Simulation summary

- GaTe (R3m): HSE06+D3 net moment 0.00 μB/atom
- Be20PoS19 (I-4): r²SCAN net moment 0.00 μB/atom
- zinc nitride (Zn3N2) (Ia-3): HSE06 calculated least direct gap 0.88 eV, density 6.44 g/cm³, energy above competing phases 67 meV/atom; vs lab value: density = 6.22 g/cm³ (cubic D5_3 type); Zn3N2 (cubic anti-bixbyite, Ia-3): band gap = 1.2 eV (film, optical transmittance and reflectance)
- chrysoberyl-type beryllium chromite: HSE06 net moment 0.00 μB/atom
- TiTa2Si6 (C222): r2SCAN+rVV10 calculated band gap 0.00 eV
- YSb3S4Br4(101) surface (Pm): r²SCAN surface energy 0.12 J/m2
- MgAlSbTe (Pca21): a fit to the RPA's screening (on r2SCAN's bands) inverse range of the screening 1.10 Å⁻¹
- CaGa12O19 (P63mc): HSE06 volume 10.3 Å³/atom